Simulation summary

With GFN1-xTB (tight binding), we obtain for ZrTi5C2N2 (space group C2) a volume of 12 Å³/atom.

Calculations on Sc2TaNbO8 (space group P2) (-2.25% uniaxial strain along [001]) with r2SCAN meta-GGA yield a volume of 12 Å³/atom.

With DFT (PBE), we obtain for CrInO₃ (space group Pna2₁) ((100) in-plane biaxial strain of +2.4%) a volume of 11 Å³/atom.

Calculations on Ti₂HfSr₃O₉ (space group P4/mmm) ((110) in-plane biaxial strain of +0.8%) with DFT (PBEsol) yield a volume of 13 Å³/atom.

Calculations on Zn₂Hg₂CdTe₅ (space group Imm2) (uniaxially strained by +1.5% along [100]) with Stillinger-Weber (force field) yield a volume of 32 Å³/atom.

Calculations on CdI2-type HfSe₂ with PET-MAD-S 1.6+D3(BJ) (machine-learned potential) yield a volume of 25 Å³/atom.

Calculations on Na4Br3Cl (space group Pm-3m) (+1% biaxial strain in the (001) plane) with DFT (PBEsol) yield a volume of 25 Å³/atom.

Calculations on CuAu-type GaInAs₂ with DFT-LDA yield a volume of 25 Å³/atom.

Calculations on InBGe (space group P6₃/mmc) with DFT (PBEsol) yield a volume of 18 Å³/atom.

Calculations on SnSi₅C₆ (space group P3m1) ((0001) in-plane biaxial strain of -0.8%) with DFT (PBEsol) yield a volume of 11 Å³/atom.

With AM05, we obtain for CsPbI3 (space group I4/mcm) a volume of 49 Å³/atom. When CsPbI3 (Pnma) is measured, the volume is 47.46 Å³/atom (295 K, diffraction).

Calculations on Zn₂EuGe₂ (space group P4/nmm) with PBE+U yield a volume of 21 Å³/atom.